At the SevenNet-l3i5 (machine-learned potential) level, Re2B in I4/mcm shows a mean atomic volume of 12 Å3/atom. At the r²SCAN level, Ta4WN5 in P-6m2 (uniaxial strain ε = -2% along [0001]) shows a mean atomic volume of 11 Å3/atom. At the SevenNet-0 (machine-learned potential) level, body-centered cubic Au shows a mean atomic volume of 18 Å3/atom. Measurements on Au (Fm-3m) find a volume of 16.88 Å³/atom (293 K, diffraction). At the DFT-LDA level, HfZrSn2S8 in P3m1 (under biaxial strain of -0.8% in the (0001) plane) shows a mean atomic volume of 21 Å3/atom. At the CHGNet 0.3.0 (machine-learned potential) level, Ba2TiVS6 in P-3m1 (-0.75% biaxial strain in the (11-20) plane) shows a mean atomic volume of 23 Å3/atom. At the r2SCAN+rVV10 level, Na3PaF8 in I4/mmm (uniaxial strain ε = -1.2% along [001]) shows a mean atomic volume of 13 Å3/atom. Experiment gives unstrained Na3PaF8 (I4/mmm) a volume of 13.79 Å³/atom (diffraction). According to PET-OMat-S (machine-learned potential), ScHg3C in Pm-3m has a mean atomic volume of 21 Å3/atom. At the GGA-PBE level, InCu7O4 in P2/m shows a mean atomic volume of 15 Å3/atom. According to PET-OMAD-S (machine-learned potential), CuPt-ordered InGaP2 (under biaxial strain of +2% in the (0001) plane) has a mean atomic volume of 23 Å3/atom. According to GGA-PBE, Mg3CdZn2Te6 in Pm has a mean atomic volume of 33 Å3/atom. According to GGA-PBEsol, Ni4B3 in C2/c has a mean atomic volume of 8 Å3/atom. Experiment gives it a volume of 8.52 Å³/atom (diffraction). At the GGA-PBE level, MgTiO3 in P4mm shows a mean atomic volume of 13 Å3/atom. When MgTiO3 (R-3) is measured, the volume is 10.25 Å³/atom (diffraction).